Computed values

r²SCAN+D3(BJ) predicts that the (001) surface of Ti2NbSi6 (C222) (19.7 Å film) has a surface energy of 2.47 J/m². optPBE-vdW predicts that a thin film exposing the (110) face of Ca₃Se₄Sn (approx. thickness: 12 Å, orientation: {100} (parent cubic basis)) has a calculated smallest direct gap of 1.402 eV. In experiments on Al2O3 (C2/m), a = 11.854, b = 2.904, c = 5.622 Å (neutron powder diffraction, on the paper's own axes). r²SCAN predicts that theta-Al₂O₃ has a lattice constant a of 11.80 Å, a lattice constant b of 2.908 Å and a lattice constant c of 5.616 Å. MACE-MPA-0+D3(BJ) (machine-learned potential) gives Na₂S₄SbSc (P2/m, monoclinic) a volume of 20.8 Å³ per atom. HSE06+D3(BJ) gives a neutral S-on-Zr antisite in Hf2Zr2NbS10 (P-3m1) (45-atom cell) a density of states within about 0.4 eV of the Fermi level of 0.164 states/eV per atom. optPBE-vdW gives Zr3AlSe (Cmcm) a volume of 21.8 Å³ per atom. r²SCAN predicts that F₇GaRbSc (Amm2, orthorhombic) (remark: doubtful) has a hole mass (harmonic mean over directions) of 8.239 m_e. HSE gives the (001) surface of BaNiSi (Cmce) (15.0 Å film) a calculated band gap of 0.00 eV. PET-OMat-S (machine-learned potential) predicts that the (010) surface of Y7Pd2S2 (Imm2) (22.3 Å film) has a surface energy of 1.17 J/m². B3PW91 predicts that a neutral Gd vacancy in CsGdS2 (P63/mmc) (32-atom cell) (remark: doubtful: the k-mesh, or the interpolation on it, may be too coarse) has a calculated widest gap near the Fermi level of 1.941 eV. rev-vdW-DF2 predicts that the (001) surface of RhV₄ (C2/m, monoclinic) (7.9-Å-thick slab) has a density of states within about 0.2 eV of the Fermi level of 1.168 states/eV per atom. vdW-DF gives a neutral missing Hf atom in Cr₄HfMo (F4̄3m, cubic) (24-atom supercell) a density of states within about 0.4 eV of the Fermi level of 0.863 states/eV per atom.